## Li$_4$AuCuSb$_2$(11-20) surface in R3m, 6.8 Å film
DFT-PBEsol results
E$_{vac}$ − E$_{CBM}$: 3.62 eV

## In4AlAs5 in Cm, (010) surface, 8.6 Å film
DFT-PBE results
surface energy γ: 0.48 J/m^2

## Si$_3$GeSn$_2$ in I-4m2
PW91 results
hole conductivity effective mass (directional harmonic mean): 0.088 m0

## TiPN3 in Amm2, neutral H interstitial, 30-atom cell
DFT-PBEsol results
calculated maximum gap around the Fermi energy: 0.741 eV
calculated energy separation between the highest filled and lowest empty states: 0.000 eV

## In$_3$GaPAs$_3$ in R3m, neutral P vacancy (VP), 32-atom cell
DFT-PBEsol results
avg. 1NN radial relaxation around the defect (+ outward, − inward): -0.159 Å
maximum host-atom displacement: 0.996 Å

## HfSiSe (hafnium silicon selenide) in P4/nmm, (100)-oriented surface, 3.6 Å film
DFT-PBEsol results
surface energy γ: 1.17 J/m^2

## TiO$_2$ (titanium(IV) oxide) in P6$_2$22
DFT-PBE results
atomic volume: 20.2 Å³ per atom
experimental value: TiO2 (P42/mnm): volume = 10.38 Å³/atom (diffraction)

## BeHgZnTe$_3$(010) surface in Cm, 6.4 Å film
DFT-r2SCAN results
E$_{vac}$ − E$_{CBM}$: 3.63 eV

## CaZrS$_3$ (calcium zirconium sulfide) in Pnma, (010)-oriented surface, 7.4 Å film
HSE06@PBE results
calculated minimum direct band gap: 2.372 eV

## In$_2$CS(11-20) surface in P3m1, 7.6 Å film
DFT (LDA) results
calculated minimum direct band gap: 0.512 eV

## theta-aluminium oxide, neutral Al vacancy (VAl) (6-fold site), 30-atom cell, Al-rich
SevenNet-0 (machine-learned potential) results
E$_f$: 12.06 eV

## CoAuIn$_2$Al$_2$ in R-3m
DFT-PBEsol results
density of states within about 0.2 eV of the Fermi energy: 0.520 states/eV per atom

## HgZnS$_2$ in Cm, Se-for-S substitution (SeS) (site 3 of 6), 1 in 18
TPSS results
calculated maximum gap around the Fermi energy: 0.642 eV
calculated energy separation between the highest filled and lowest empty states: 0.642 eV

## SnGeF$_4$ in C222$_1$
PET-MAD-S 1.6 (machine-learned potential) results
maximum zone-centre vibrational frequency of the computational cell: 484.6 cm⁻¹
energy of mixing ΔE$_{mix}$ (reference states: SnF$_2$ and GeF$_2$, both in space group P41212): 2.005 meV/atom

## Pb$_2$SnS$_2$Te in P3m1
DFT-HSE06 results
calculated maximum gap around the Fermi energy: 0.673 eV
calculated energy separation between the highest filled and lowest empty states: 0.673 eV

## BaAgAs(11-20) surface in P6$_3$/mmc, 9.1 Å film
HSE06+D3(BJ) results
calculated minimum direct band gap: 0.973 eV

## Si$_4$Ge$_3$Sn in Pm, neutral Si self-interstitial (Si$_\text{i}$), under +0.75% of biaxial strain in the (100) plane (on the ordered crystal's own axes), 32-atom cell
DFT-PBE results
maximum host-atom displacement: 0.069 Å

## Al$_2$CO (aluminium monoxycarbide) in P-6m2, neutral C vacancy (VC), 32-atom cell, from the pure elements
r2SCAN+rVV10 results
remark: doubtful: it includes the strain energy of another functional's geometry
E$_f$: 5.09 eV

## β-gallia(100) surface in C2/m, 18.2 Å film
PW91 results
remark: doubtful: it includes the strain energy of another functional's geometry
surface energy γ: 0.56 J/m^2

## CdMgZn2Se2Te2 in Cmm2, neutral Mg-on-Zn antisite, 32-atom cell
HSE06@PBE results
calculated maximum gap around the Fermi energy: 1.787 eV
calculated energy separation between the highest filled and lowest empty states: 1.787 eV

## wurtzite cadmium(II) selenide(10-10) surface, 3.7 Å film
HSE06@PBE results
ionization energy: 6.13 eV
experimental value: CdSe (P63mc): ionisation energy = 6.62 eV (photoemission)

## Sn$_2$SiGeO$_8$ in Pmmm
DFT-PBEsol results
remark: doubtful: the cell and its end members may not have kept one structure
energy of mixing ΔE$_{mix}$ (reference states: SnGeO$_4$ and SnSiO$_4$, both in space group Pmmm): -2.722 meV/atom

## CdSiAs$_2$ (cadmium silicon diarsenide) in R3m, (11-20)-oriented surface, 4.1 Å film
PBE+D3(BJ) results
surface energy γ: 0.39 J/m^2

## Pb$_2$SSe(11-20) surface in R-3m, 8.5 Å film
DFT-PBEsol results
calculated minimum direct band gap: 1.203 eV
experimental value: bulk PbS0.5Se0.5 (alloy, Fm-3m): band gap = 0.33 eV (300 K)

## MgHgSeTe in R3m, Sb-for-Se substitution (SbSe), 1 in 7
PW91 results
remark: doubtful: it includes the strain energy of another functional's geometry
substitutional energy: 2.38 eV

## SnSi$_4$C$_5$ in I-4
DFT-r2SCAN results
a: 7.083 Å
unit-cell parameter c: 4.496 Å

## YLuO$_3$ in C2/m
DFT-PBEsol results
compression modulus: 157 GPa

## GeP (germanium monophosphide) in C2/m, freestanding sheet, 2 layers
revPBE+D3(BJ) results
remark: doubtful: the k-mesh, or the interpolation on it, may be too coarse
calculated minimum direct band gap: 0.878 eV
experimental value: bulk GeP (C2/m): band gap = 0.9 eV

## TiNbSi4 in C2, Ta substituting for Ti, 1 in 5
DFT-PBE results
density of states within about 0.4 eV of the Fermi energy: 0.413 states/eV per atom

## IrCoSi$_2$(001) surface in P2$_1$, 4.6 Å film
DFT-PBEsol results
average nearest-neighbor distance ⟨d$_{NN}$⟩: 2.311 Å
slab thickness between the outermost nuclei: 2.846 Å
smallest interatomic separation: 2.266 Å

## WMoS$_2$Se$_2$ in Pm
MACE-MPA-0+D3(BJ) (machine-learned potential) results
remark: without LO-TO splitting
ω$_{max}$(Γ): 415 cm⁻¹

## KSbSe$_2$ in P2/c
DFT-PBE results
lowest ω$_{opt}$(Γ) (< 0 if imaginary): 25.83 cm⁻¹